| crystal | space group | system | method | remark | result | measured |
|---|---|---|---|---|---|---|
| Eu2VO4 | I4/mmm, No. 139 | - | r²SCAN+rVV10 | - | enthalpy of formation -3.21 eV per atom | - |
| alpha-PdCl2 | Pnnm, No. 58 | - | r²SCAN+rVV10 | - | mass density 4.37 g/cm3; energy relative to the most stable decomposition products 36 meV/atom; crystal binding energy relative to isolated atoms 3.03 eV per atom | density 4 g/cm³ (rhombic); PdCl2 (phase not stated): cohesive energy 2.83 eV per atom (heats of formation) |
| CeAl2PuO6 | I-42m | - | r²SCAN+U | - | calculated electronic band gap 0.54 eV | - |
| CPNCl2 | P21 | - | r²SCAN+D4 | - | mass density 1.75 g/cm3; energy relative to the most stable decomposition products 487 meV/atom | - |
| α-AgGaO2 | R-3m | - | HSE06 hybrid DFT | - | calculated electronic band gap 2.02 eV | optical gap 2.4 eV (powder, optical onset) |
| KCrTe2 | R3m, No. 160 | - | r2SCAN meta-GGA | - | magnetic moment per atom 0.75 μ_B/atom | - |
| YPtHg | Pnma, No. 62 | - | r2SCAN meta-GGA | - | enthalpy of formation -0.94 eV per atom | - |
| Ba3P4 | Fdd2, No. 43 | - | HSE06 hybrid DFT | - | calculated electronic band gap 1.11 eV | - |
| EuBeSbO5 | C2/c, No. 15 | - | r2SCAN meta-GGA | the magnetic order is undecided | maximum local magnetic moment 5.96 Bohr magnetons; magnetization 0.75 T; ferromagnetic stabilization energy relative to the lowest competing magnetic order 0.0 meV per magnetic atom | - |
| Si2H5O(OH) | Cc | - | r²SCAN+D4 | - | enthalpy of formation -0.79 eV per atom | - |
| CoICl | Pna21 | - | r2SCAN meta-GGA | - | magnetic moment per atom 0.00 μ_B/atom | - |
| CrAsO4 | Cmcm | element: Cr | PBEsol+U+V | - | mean linear-response U 6.66 eV; mean linear-response V (metal–ligand) 1.14 eV; d character of the VBM (PBEsol+U+V) 7 % | - |
| SrAg2SnSe4 | P3121, No. 152 | - | HSEsol | - | magnetic moment per atom 0.00 μ_B/atom | - |
| LiO3 | Imm2, No. 44 | compare: mixture | DFT-LDA | - | DFT-LDA atomic volume 8.64 Å³ per atom; LDA-calculated formation enthalpy ΔH_f at 0 K -0.937 eV per atom; maximum local magnetic moment (LDA) 0.09 Bohr magnetons | volume 9.78 Å³/atom (diffraction) |
| LuAcS3 | Cmcm | - | r2SCAN meta-GGA | - | enthalpy of formation -2.46 eV per atom | - |
| KMnTe2 | I-4m2, No. 119 | - | r2SCAN meta-GGA | - | cell volume per atom 33.6 Å³ per atom | - |
| NdPtCuGe2 | P4/nmm, No. 129 | - | GGA-PBE | - | mass density 9.67 g/cm3; density of states at the Fermi energy 0.32 per eV per atom | - |
| Sr2PdO3 | Immm | - | r2SCAN meta-GGA | - | enthalpy of formation -2.28 eV per atom | - |
| hexagonal K2MnF6 | - | - | r²SCAN+U | - | calculated electronic band gap 4.08 eV | - |
| Al2Te3 | Cc, No. 9 | - | r2SCAN meta-GGA | - | cell volume per atom 32.8 Å³ per atom | - |
| Si | P6122, No. 178 | - | r2SCAN meta-GGA | - | calculated minimum direct band gap 2.00 eV | Si (diamond, Fd-3m): smallest direct gap 3.4 eV (approximate) |
| LiBS2 | I-42d, No. 122 | - | GGA-PBE | - | enthalpy of formation -0.81 eV per atom | - |
| K3NpMo2O10 | P-1, No. 2 | - | r2SCAN meta-GGA | - | enthalpy of formation -2.52 eV per atom | - |
| AgScS2 | R3m, No. 160 | - | r2SCAN meta-GGA | - | cell volume per atom 20.9 Å³ per atom | - |
| Cs2Ti2O5 | R32, No. 155 | - | r2SCAN meta-GGA | - | enthalpy of formation -2.87 eV per atom | - |
| lutetium aluminum garnet (Lu3Al5O12) | - | - | HSE06 hybrid DFT | - | cell volume per atom 10.6 Å³ per atom | - |
| Na2GeReO6 | P21/c, No. 14 | - | r2SCAN meta-GGA | - | cell volume per atom 10.3 Å³ per atom | - |
| K4CrAgAs3 | P21/m | - | r2SCAN meta-GGA | - | calculated minimum direct band gap 0.94 eV | - |
| WICl | P-1, No. 2 | spin-unpolarized | r²SCAN+rVV10 | - | enthalpy of formation -0.56 eV per atom | - |
| Cu2NiO3 | C2/m | - | r2SCAN meta-GGA | - | maximum local magnetic moment 1.53 Bohr magnetons; magnetization 0.00 T | - |
| K3Ag3Sb2 | R-3m, No. 166 | - | r²SCAN+rVV10 | - | enthalpy of formation -0.40 eV per atom | - |
| CeMoC2 | Pnma, No. 62 | - | GGA-PBE | - | mass density 7.98 g/cm3; energy relative to the most stable decomposition products 5 meV/atom; crystal binding energy relative to isolated atoms 6.86 eV per atom; density of states at the Fermi energy 0.45 per eV per atom | - |